DFT results

When Al4NAs2Sb in I-42m, #121 (pressurized to 0.5 GPa) is calculated with DFT (PBEsol) (remark: without LO-TO splitting), the top zone-centre optical mode is 591 cm-1.
When InAlPAs in R3m, #160 is calculated with PET-OMAD-S (machine-learned potential), the volume is 24 A^3/atom.
We ran hybrid DFT (HSE06) on LiHgSBr in P3m1, #156 and found that its calculated lowest direct bandgap is 1.191 eV.
When HfNb2 in P-6m2, #187 is calculated with MACE-MPA-0 (machine-learned potential), the frequency of the lowest Γ-point optical mode (negative values denote imaginary frequencies) is -94.57 cm-1.
When rutile SnO2 in P42/mnm, #136 is calculated with r²SCAN+D3(BJ)-ATM, the formation energy is -1.9 eV/atom. Measurements on it find a formation enthalpy of -137.8 kcal/mol (crystalline oxide).
When CdHg4S3Te2 in R3m, #160 is calculated with DFT (PBEsol), the volume is 29 A^3/atom.
We ran optPBE-vdW on 1T-NbSe2 in P-3m1 (+0.75% uniaxial strain along [1-100]) and found that its volume is 23 A^3/atom. Measurements on unstrained NbSe2 (P-6m2) find a volume of 22.24 Å³/atom (diffraction).
We ran DFT (r2SCAN) on KCuS in P63/mmc, #194 and found that its volume is 21 A^3/atom.